Simulation summary

According to DFT (PBE), As1 In1 N2 (P-4m2) has a N(E) within ~0.2 eV of E$_{F}$ of 0.244 states/eV per atom and an average v$_{F}$ of 6.171 10⁵ m/s.
According to DFT (PBE), scandium orthoaluminate (ScAlO$_{3}$) (R3c) has a theoretical E$_{g}$ (direct) of 4.760 eV.
At the DFT (PBE) level, Al1 Co4 Cu1 Se8 (F-43m) (under uniaxial strain of -1% in the [111] direction) shows a volume per atom of 18.5 Å3/atom.
According to HSE06@PBE, Zn2SSe (P3m1) (+3% uniaxial strain along [11-20]) has a theoretical E$_{g}$ (direct) of 2.348 eV.
At the DFT (PBE) level, AuCuSn2 (P-3m1) (remark: doubtful: it includes the strain energy of another functional's geometry) shows a ΔH$_{f}$ of -0.10 eV atom⁻¹.
As measured, unstrained ScS (Fm-3m) has a volume of 17.23 Å³/atom (diffraction). At the DFT (PBE) level, rock-salt scandium monosulphide (+3% (111) biaxial strain) shows a volume per atom of 18.3 Å3/atom.
At the DFT (PBE) level, Ga1 In4 P1 Sb4 (Cm) (+2% (010) biaxial strain, out-of-plane dimension fixed) shows an average nearest-neighbour interatomic distance of 2.724 Å, a smallest first-neighbour distance of antimony of 2.726 Å and a longest center-to-vertex distance in the Sb coordination polyhedron of 2.941 Å.
According to PBE+D3(BJ), Au1 Bi3 Ga2 (P6/mmm) has a theoretical bandgap energy of 0.00 eV.
At the r2SCAN meta-GGA level, Al1 As2 In2 P1 (Imm2) (applied [010]–[001] shear of +4.5%) shows an average nearest-neighbour interatomic distance of 2.481 Å, a smallest first-neighbour distance of arsenic of 2.429 Å and a longest center-to-vertex distance in the As coordination polyhedron of 2.658 Å.
At the DFT (PBEsol) level, Sc3C2Cl (P-3m1) shows a volume per atom of 14.5 Å3/atom.
At the HSE06@PBE level, a sheet of Sn3Se4S2 shows an IP of 6.78 eV.
According to WC, C5 Nb1 Ta4 (R-3m) (remark: doubtful: it includes the strain energy of another functional's geometry) has a ΔH$_{f}$ of -0.72 eV atom⁻¹.
According to PBE+U, F2 K3 O3 V1 (Fmm2) has a theoretical E$_{g}$ sampled on the k-grid (possibly larger than the full-zone gap, set to 0 when less than 0.1 eV) of 3.71 eV.
According to RPBE, Pb1 S2 Sn1 (R-3m) (remark: doubtful: the gap is so narrow that the bands may be crossed or inverted) has a theoretical E$_{g}$ (direct) of 0.095 eV.
According to MACE-MPA-0 (machine-learned potential), Cd2 Mg1 O6 Zn3 (P3m1) has a bulk modulus B of 108 GPa.
According to PBE+D3(BJ), S1 Ta1 Te1 (P-6m2) has a mass density of 8.796 g cm⁻³, an average nearest-neighbour interatomic distance of 2.639 Å, a unit-cell edge length a of 3.373 Å, a c-axis length of 13.06 Å and an average distance from the Ta site to its 6 nearest neighbors of 2.639 Å.
According to DFT (PBE), W2S3Te (Imm2) (remark: doubtful: it includes the strain energy of another functional's geometry) has a ΔH$_{f}$ of -0.64 eV atom⁻¹.
According to HSE03, Cd1 H8 Mg2 Sr1 (P-3m1) has a theoretical E$_{g}$ (direct) of 3.044 eV.
According to DFT (PBEsol), Fe3 Ge5 Hf1 Mn3 Si1 (P2) (+1.6% (100) biaxial strain) has a volume per atom of 13.4 Å3/atom.
According to SevenNet-l3i5 (machine-learned potential), ScNbMo2Fe2 (Imm2) has a min. optical phonon freq. at Γ (imag. as negative) of 73.00 cm⁻¹.
At the PBE+D3(BJ) level, Ga1 In1 Se1 Te1 (P-6m2) shows a ΔH$_{f}$ of -0.35 eV atom⁻¹.
According to GW (G0W0 from PBEsol), Al1 B1 N2 (P-6m2) has a theoretical E$_{g}$ (direct) of 4.444 eV.
At the DFT-LDA level, Cr1 N2 Ta1 (P-6) shows a N(E) within ~0.4 eV of E$_{F}$ of 0.546 states/eV per atom, an electron spin polarization in an energy window around E$_{F}$ of 44.32 % and a max. atomic spin moment m$_{s}$ of 1.149 μB.
According to revPBE, Ba1 Fe2 O6 Pb1 (P4/mmm) (remark: doubtful: it includes the strain energy of another functional's geometry) has a ΔH$_{f}$ of -1.28 eV atom⁻¹.